First-principles data

PET-MAD-S 1.6 (machine-learned potential) gives ScNaF4 in R-3m (+2.4% [0001] uniaxial strain) an atomic volume of 12.2 Å3/atom. In experiments on unstrained ScNaF4 (P31), the volume is 12.50 Å³/atom (293 K, diffraction).

GGA-PBE predicts that 2H-AgGaO2 in P63/mmc has an atomic volume of 12.5 Å3/atom. As measured, AgGaO2 (Pna21) has a volume of 13.59 Å³/atom (293 K, diffraction).

r²SCAN gives La2RuAlO6 in P4/mmm an atomic volume of 11.7 Å3/atom.

r²SCAN predicts that Sn2Si in Imma (+0.5% [010] uniaxial strain) has an atomic volume of 29.7 Å3/atom.

GGA-PBE predicts that TaNbP2 in Imm2 ((001) in-plane biaxial strain of -0.8%) has an atomic volume of 15.8 Å3/atom.

GGA-PBEsol predicts that W2MoCrN4 in P-3m1 (-3% [0001] uniaxial strain) (remark: doubtful) has an atomic volume of 9.3 Å3/atom.

MACE-MPA-0 (machine-learned potential) gives Ti2CN in Pmmm (Pmmm ordered phase) an atomic volume of 9.9 Å3/atom.

GGA-PBE gives HfTiSi4 in Amm2 ((001) in-plane biaxial strain of +3%) an atomic volume of 16.0 Å3/atom.

LDA predicts that ZrAgZnC2 in I-4m2 has an atomic volume of 18.0 Å3/atom.

Stillinger-Weber (force field) predicts that Zn2SSe in P-4m2 ((110) in-plane biaxial strain of +1.5%) has an atomic volume of 21.8 Å3/atom.

GGA-PBEsol gives YSc2AlN4 in Cm an atomic volume of 11.4 Å3/atom.

SevenNet-l3i5 (machine-learned potential) gives MnNiP2 in P-3m1 an atomic volume of 12.5 Å3/atom.